formula	space group	case	functional	remark	result	measured
WMo2	#164	+3% strain applied along the [0001] axis	EAM (force field)	without LO-TO splitting	highest-frequency Γ mode without LO–TO splitting 255 1/cm	-
Chevrel-phase NaMo6Se8	-	-	GFN1-xTB (tight binding)	-	DOS within ~0.4 eV of E_F 0.911 states/eV per atom	-
wurtzite aluminium antimonide	-	(10-10) in-plane biaxial strain of -2%	PET-OMat-S (machine-learned potential)	-	energy difference ΔE with respect to the unstrained lattice 7.563 meV per atom; mean biaxial stress (tension positive) -2.050 GPa	-
SiS2-type beryllium dichloride	-	(100) in-plane biaxial strain of +2%	rVV10	-	volume per atom 22 Å^3/atom	unstrained BeCl2 (Ibam): volume 22.58 Å³/atom (diffraction)
face-centered cubic lutecium	-	-	PET-MAD-S 1.6 (machine-learned potential)	-	B_0 44 GPa	Lu (hcp, P63/mmc): bulk modulus 47.6 GPa (300 K)
MgSiAs2O8	#38	-	PET-MAD-S 1.6 (machine-learned potential)	-	volume per atom 11 Å^3/atom	-
PdAu	#166	+2.25% (10-10) biaxial strain, out-of-plane dimension fixed	revPBE	-	DOS within ~0.2 eV of E_F 0.648 states/eV per atom; ⟨v_F⟩ 5.127 10⁵ m/s	-
fluorite TiO2	Fm-3m	at 6 GPa	PBE	-	unit-cell parameter a 4.793 Å; density ρ 4.818 g cm⁻³; average nearest-neighbor distance 2.075 Å; ⟨d_NN⟩ (Ti site, 8-fold coordination) 2.075 Å	TiO2 (tetragonal) at ambient pressure: density 4.25 g/cm³ (theoretical (fully dense))
GeSi2C3	#156	-	PBEsol	-	density ρ 4.170 g cm⁻³; average nearest-neighbor distance 1.899 Å; unit-cell parameter a 3.139 Å; unit-cell edge length c 7.692 Å; ⟨d_NN⟩ (Ge site, 4-fold coordination) 1.957 Å	-
NiCo2Al6	#123	at 4 GPa	PET-OMat-S (machine-learned potential)	-	volume per atom 15 Å^3/atom	-
Ca2BiNbO6	#123	-	PBE	-	volume per atom 15 Å^3/atom	-
GeSi11C2	#160	(0001) in-plane biaxial strain of +1.2%	PBEsol	-	volume per atom 18 Å^3/atom	-
NbW2MoS8	#156	at 1 GPa	PBE+D3(BJ)	-	unit-cell parameter a 3.178 Å; unit-cell edge length c 23.76 Å; density ρ 6.496 g cm⁻³; average nearest-neighbor distance 2.415 Å; min. W–1NN distance 2.410 Å; d_max from W to its first coordination shell 2.410 Å	-
ScBN2	#160	-	rSCAN	-	volume per atom 10 Å^3/atom	-
Ba2BiSbO6	Fm-3m	+2.4% biaxial strain in the (001) plane	GLLB-SC	-	electron effective mass m* 0.36 m_e	-
BiSb3Se2Te4	R3m	+3% biaxial strain in the (0001) plane, other dimensions held	PET-MAD-S 1.6+D3(BJ) (machine-learned potential)	-	energy difference ΔE with respect to the unstrained lattice 14.83 meV per atom; mean biaxial stress (tension positive) 2.371 GPa	-
AlScInN3	#44	-	PBEsol	-	electron effective mass m* 0.52 m_e	-
TaWMo2P4	#8	(100) in-plane biaxial strain of -1%	PBE	-	d_max from Mo to its first coordination shell 2.501 Å; out-of-plane strain ε_⊥ for the (100) orientation 0.546 %	-
Hf2Sn2S7Te	#8	at 2 GPa	HSE06	-	calculated direct band gap 0.557 eV	-
BiAsSeTe2	-	isolated sheet	LDA	-	EA 4.8 eV	-
SrTiGeO5	#14	(001) in-plane biaxial strain of -1.2%	PBEsol	-	unit-cell parameter a 6.707 Å; lattice constant b 8.940 Å; unit-cell edge length c 7.237 Å; density ρ 4.781 g cm⁻³; average nearest-neighbor distance 1.855 Å; min. Sr–1NN distance 2.423 Å	SrTiGeO5 (P21/c): a = 6.785 Å (298 K, powder X-ray diffraction, on the paper's own axes)
nickel(II) stannate (NiSnO3)	#148	-	r2SCAN	-	net magnetic moment μ 0.0 μB per atom	-
Nb6AlSb	#200	lattice fixed to that of Nb6AlAs	LDA	-	DOS within ~0.2 eV of E_F 1.233 states/eV per atom	-
HfMoN2	#164	-	rev-vdW-DF2	-	volume per atom 11 Å^3/atom	-